In experiments on bulk LiZnP (half-Heusler, F-43m), the band gap is 2.04 eV. Within PBE+D3(BJ), the (110) LiZnP surface (space group F4̄3m, no. 216) (t_film = 18.3 Å) is found to have a calculated energy gap of 1.20 eV. Within PBE0@PBE, the (112̄0) In₂GaP₃ surface (space group P3m1, no. 156) (t_film = 4.1 Å) is found to have a calculated energy gap of 3.19 eV. Within GGA-PBE, the (010) In₂AlPAs₂ surface (space group Cm, no. 8) (t_film = 4.2 Å) is found to have a calculated energy gap of 1.82 eV. Within GGA-PBEsol, a (101)-oriented slab of PdZn (ca. 9 Å thick) is found to have a calculated energy gap of 0.00 eV. In the lab, Ga0.6In0.4As (alloy, F-43m) shows a band gap of 0.9 eV (polycrystal, direct, n-type, extrapolated to 0 K, optical absorption). The (11-20) surface of In2Ga3As5 (space group R3m) (4.1 Å film) was studied in GGA-PBEsol, where its calculated energy gap equals 1.49 eV. Measurements on HgTe (F-43m) find a band gap of 0.0 eV (300 K). HgTe (space group F4̄3m, no. 216) was studied in HSE03, where its calculated energy gap equals 0.00 eV. Sc₂InAl₃Mg₃O₁₂ (space group Cm, no. 8) was studied in LAK, where its calculated energy gap equals 4.64 eV. Within GGA-PBE, the (101̄0) C14 HfAl₂ surface (space group P6₃/mmc, no. 194) (t_film = 9.1 Å) is found to have a calculated energy gap of 0.00 eV. A (0001)-oriented slab of Si₃N₄ (t ≈ 7 Å, outermost N atoms replaced with As) was studied in HSE06@PBE, where its calculated energy gap equals 1.98 eV. In experiments on bulk MoB (β, Cmcm), the band gap is 0 eV (metallic, no gap). the (001) β-MoB surface (space group Cmcm, no. 63) (t_film = 10.7 Å) was studied in WC, where its calculated energy gap equals 0.00 eV. the (001) Ru₂Pt surface (space group Immm, no. 71) (t_film = 12.4 Å) was studied in DFT-LDA, where its calculated energy gap equals 0.00 eV. Ga₂AlP₃ (space group Imm2, no. 44) was studied in DFT-LDA, where its calculated energy gap equals 1.57 eV. the (101) ordered Sr₀.₅Ca₀.₅F₂ surface (space group P4/mmm, no. 123) (t_film = 12.9 Å) was studied in PBE0@PBE, where its calculated energy gap equals 9.23 eV. As measured, bulk MgGeO3 (Pbca) has an optical gap of 5.68 eV (polycrystal, 295 K, diffuse reflectance). Within DFT-LDA, the (100) surface of MgGeO3 (space group C2/m) (5.3 Å film) is found to have a calculated energy gap of 1.60 eV. As measured, TiO2 (TiO2(B)) has a band gap of 3.0 eV (n-type). the (001) baddeleyite-type TiO₂ surface (t_film = 10.0 Å) was studied in GGA-PBE, where its calculated energy gap equals 2.70 eV. Experimentally, ZnAl2Se4 (I-4) has a band gap of 3.52 eV (13 K, optical energy gap). ZnAl₂Se₄ (space group Fd3̄m, no. 227) was studied in HSE, where its calculated energy gap equals 2.52 eV.